Q: What does r2SCAN+rVV10, from the optical spectrum give for KCu2S2 (space group P-3m1, No. 164)?
A: The conduction-electron plasma energy is 2.62 eV.

Task: estimate the PBEsol, with HSE06's band energies result for Ag2ZnTeI2 (space group P3m1) (carriers: electrons).
Answer: μe (best axis, full e–ph matrix elements) 540 cm2/V·s, basal-plane electron mobility (tetragonal, trigonal or hexagonal crystal) 540 cm2/V·s, c-axis electron mobility (tetragonal, trigonal or hexagonal) 430 cm2/V·s, μ(m*_DOS/m0)^(3/2) for electrons 31 cm2/V·s, momentum relaxation time τm of electrons 47 fs and n-type Seebeck coefficient magnitude predicted by that model for 10¹⁸ carriers/cm³ 260 μV/K

Task: estimate the DFT-HSE06 result for NaTl3Th2Te6 (space group C2/m).
Answer: theoretical direct gap Eg^dir 1.98 eV and theoretical band gap in the presence of spin-orbit coupling 1.46 eV

Q: What does a learned potential, in random cells that it relaxed and DFT didn't give for Li2PtGe (space group F-43m, No. 216) (pair: Ge Pt)?
A: The E_ord (MLIP) is 123 meV atom⁻¹.

Task: estimate the anisotropic Eliashberg theory in PBEsol result for BaSn3 (space group P63/mmc, No. 194).
Answer: Tc (aniso. Eliashberg) 1.5 K

Task: estimate the DFT-PBEsol result for Mg3AuAl2 (space group Pmma, No. 51).
Answer: net spin moment 0.0 μ_B/atom

Task: estimate the DFT-r2SCAN result for LaCo4Si3P9 (space group R3).
Answer: ΔE vs. competing phases 27 meV atom⁻¹

Q: What does DFT-HSE06 give for Ca2AuAs (space group Fm-3m, No. 225)?
A: The theoretical E_gap is 0.4 eV.

Q: What does r2SCAN, averaged at 300 K give for CdGa2I2Br6 (space group P-3, No. 147)?
A: The average hole effective mass is 2.69 mₑ.

Q: What does r2SCAN+rVV10 give for ScMo6S8 (space group R-3, No. 148)?
A: The theoretical E_gap is 0.0 eV.
Measurements on it find a band gap of 0 eV (Chevrel phase, a metal, no gap).

Q: What does derived from G0W0 from r2SCAN (with r2SCAN's spin-orbit coupling added) give for InHSe2 (space group Cmc21, No. 36)?
A: The theoretical absolute offset from 1.7 eV of the G₀W₀ energy gap Eg including spin-orbit interaction is 0.54 eV.

Q: What does r2SCAN, averaged at 300 K give for AgSbS2 (space group C2)?
A: The average hole effective mass is 0.63 mₑ.

Q: What does r2SCAN+U give for Tl2CoFeO6 (space group R3)?
A: The crystal density is 9.28 g cm⁻³ and the ΔE vs. competing phases is 62 meV atom⁻¹.

Q: What does DFT-r2SCAN give for MgAg2Cd (space group Fm-3m)?
A: The V/N is 18 Å³ per atom.
When MgAg2Cd (Fm-3m) is measured, the volume is 18.29 Å³/atom (diffraction).

Q: What does r2SCAN+rVV10 give for zavaritskite (bismuth oxyfluoride)?
A: The crystal density is 9.45 g cm⁻³, the ΔE vs. competing phases is -33 meV atom⁻¹ and the cohesive energy (E_coh) is 4.11 eV per atom.
When it is measured, the density is 9 g/cm³ (zavaritskite, measured specific gravity).

Q: What does r2SCAN+rVV10 give for CeCl2F6 (space group C2)?
A: The crystal density is 3.31 g cm⁻³, the ΔE vs. competing phases is 146 meV atom⁻¹ and the cohesive energy (E_coh) is 3.69 eV per atom.

Task: estimate the r2SCAN+rVV10 result for TlAlS2 (space group C2/c, No. 15).
Answer: static εr 25

Q: What does DFT-r2SCAN give for SrHgTi2O6 (space group Pmc21, No. 26)?
A: The optical permittivity ε_opt is 5.95, the lowest optical phonon frequency is 56 cm⁻¹, the maximum zone-center phonon frequency with LO-TO splitting is 799 cm⁻¹, the maximum principal refractive index n_max is 2.51 and the maximum principal-axis Born charge Z* for Ti is 6.57 e.

Q: What does DFT-HSE06 give for Tl4CaO3 (space group R-3m, No. 166)?
A: The enthalpy of formation is -1.1 eV per atom.

Task: estimate the r2SCAN+rVV10 result for ilmenite-type calcium stannate.
Answer: crystal density 5.18 g cm⁻³, ΔE vs. competing phases 24 meV atom⁻¹ and cohesive energy (E_coh) 5.40 eV per atom
As measured, CaSnO3 (perovskite type, Pnma) has a density of 5.572 g/cm³ (X-ray cell volume).

Task: estimate the DFT-r2SCAN result for ludwigite-type Mg2InO2(BO3).
Answer: theoretical E_gap 4.1 eV

Q: What does DFT-r2SCAN give for manganese phosphide (MnP) (space group P63/mmc, No. 194)?
A: The RMS Fermi velocity vF,rms is 2.84 10⁵ m/s.

Task: estimate the r2SCAN+rVV10 result for NaSnIBr2 (space group Cc, No. 9).
Answer: V/N 35 Å³ per atom

Q: What does a calculation of effective masses (r2SCAN on HSE06's structure, without spin-orbit coupling) give for CuHgAlS3 (space group Pmm2, No. 25) (remark: or more)?
A: The hole effective mass in the heaviest direction is 50 mₑ.

Task: estimate the DFT-r2SCAN result for cesium hexafluorobromate (CsBrF6) (space group R-3, No. 148).
Answer: enthalpy of formation -1.6 eV per atom

Q: What does r2SCAN+rVV10 give for Cs4Ag3AuI8 (space group Pm, No. 6)?
A: The V/N is 40 Å³ per atom.

Task: estimate the DD-r2SCANH with spin-orbit coupling result for LuAu2ScO4 (space group P2/m).
Answer: difference between the lowest direct and fundamental band gaps (E_dir − Eg) in DD-r2SCANH 0.00 eV

Task: estimate the r2SCAN, of the electrons alone, at long wavelengths result for YBi2O3Cl3 (space group C2/m).
Answer: Δn 0.212 and optical refractive index 2.191

Q: What does r2SCAN+rVV10 give for Cd2Br5(CN) (space group Cm, No. 8)?
A: The theoretical Kane energy EP of the lowest direct interband transition is 0.00 eV.

Task: estimate the DFT-r2SCAN result for Zr2RuCu (space group Fm-3m, No. 225).
Answer: enthalpy of formation -0.4 eV per atom

Q: What does r2SCAN, of the electrons alone, at long wavelengths give for NaBeP (space group P63/mmc, No. 194)?
A: The Δn is 0.385 and the optical refractive index is 2.560.

Task: estimate the DFT-r2SCAN result for Sr(SH)2 (space group R-3m, No. 166).
Answer: enthalpy of formation -1.0 eV per atom